compound & symmetry & system & method & result & experiment \\
\hline
α-cristobalite SiO2 & P41212 & - & PBEsol & lattice constant a 5.031 angstrom; length of lattice vector c 7.015 angstrom; mass density 2.247 g cm⁻³; mean distance to the closest neighbouring atom 1.619 angstrom; average distance d_avg from Si to the 4 nearest atoms 1.619 angstrom & a = 4.97, c = 6.92 Å (α cristobalite), density 2.3 g/cm³ (cristobalite, listed as specific gravity) \\
PbMgSeTe & R3m & Al_Pb center, 1 in every 7 substituted & r2SCAN & lattice constant a 4.236 angstrom; length of lattice vector c 21.07 angstrom; average distance from the impurity site to the 6 nearest atoms 2.967 angstrom; per-atom volume change ΔV/V_0 -1.705 % & - \\
GeSi3O8 & Immm & Ga substituting for Si (site 1 of 2), 1 in 9 & r2SCAN & lattice constant a 5.504 angstrom; lattice parameter b 6.039 angstrom; length of lattice vector c 6.039 angstrom; average distance from the impurity site to the 6 nearest atoms 1.919 angstrom; per-atom volume change ΔV/V_0 2.319 % & - \\
MgCd5Se3Te3 & P3m1 & As substituting for Te (next to 3 Cd and 1 Mg), 1 in 9 & PBEsol & lattice constant a 4.404 angstrom; length of lattice vector c 21.81 angstrom; average distance from the impurity site to the 4 nearest atoms 2.571 angstrom; per-atom volume change ΔV/V_0 -1.433 % & - \\
Zr3Ti4NbN8 & Pm & - & PBE & lattice constant a 5.418 angstrom; lattice parameter b 3.117 angstrom; length of lattice vector c 10.32 angstrom; cell angle beta (conventional cell) 100.0 deg & - \\
CrF2 & P21/c & under -1.2% of biaxial strain in the (100) plane & PBEsol & lattice constant a 3.586 angstrom; lattice parameter b 4.615 angstrom; length of lattice vector c 5.446 angstrom & CrF2 (P21/c): a = 3.505 Å (diffraction cell quoted from ICSD 31827, on the paper's own axes) \\
ordered W0.5Mo0.5S2 & P-6m2 & I_S center (next to 3 W), 1 in every 16 substituted & rVV10 & lattice constant a 3.228 angstrom; length of lattice vector c 12.77 angstrom; average distance from the impurity site to the 3 nearest atoms 2.853 angstrom; per-atom volume change ΔV/V_0 3.405 % & - \\
NaInO2 & R-3m & Pb_Na center, 14.3% Pb doping & PBEsol & lattice constant a 3.283 angstrom; length of lattice vector c 16.75 angstrom; average distance from the impurity site to the 6 nearest atoms 2.512 angstrom; per-atom volume change ΔV/V_0 4.965 % & - \\
ordered Sn0.125Si0.375Ge0.5 & P3m1 & Ga_Sn center, 1 in every 4 substituted & PBE & lattice constant a 4.024 angstrom; length of lattice vector c 13.39 angstrom; average distance from the impurity site to the 4 nearest atoms 2.457 angstrom; per-atom volume change ΔV/V_0 -1.626 % & - \\
ordered PbS0.5Se0.5 & R-3m & +1.5% biaxial strain in the (0001) plane ({111} of the parent cubic lattice) & PBEsol & lattice constant a 4.308 angstrom & - \\
Zr2Rh4AlPb & R-3m & Sc_Zr center, 1 in every 8 substituted & PBEsol & lattice constant a 4.475 angstrom; length of lattice vector c 22.70 angstrom; average distance from the impurity site to the 7 nearest atoms 2.723 angstrom; per-atom volume change ΔV/V_0 -0.516 % & - \\
WTaCuAl5 & P4/mmm & - & PBE & lattice constant a 3.798 angstrom; length of lattice vector c 8.464 angstrom & - \\
NbFeCo3Cu3 & P-4m2 & - & PBEsol & lattice constant a 3.585 angstrom; length of lattice vector c 7.218 angstrom & - \\
ordered Sn0.5Si0.125Ge0.375 & P3m1 & - & PBEsol & lattice constant a 4.274 angstrom; length of lattice vector c 14.22 angstrom & - \\
ordered In0.5Ga1.5O3 & Cm & - & PBE & lattice constant a 12.78 angstrom; lattice parameter b 3.173 angstrom; length of lattice vector c 6.002 angstrom; mass density 5.878 g cm⁻³; mean distance to the closest neighbouring atom 1.908 angstrom; cell angle beta (conventional cell) 102.9 deg & - \\
BaPCl & Cc & -3% biaxial strain in the (001) plane, indexed on the ordered cell & PBEsol & lattice constant a 8.905 angstrom; lattice parameter b 4.596 angstrom; length of lattice vector c 9.327 angstrom & - \\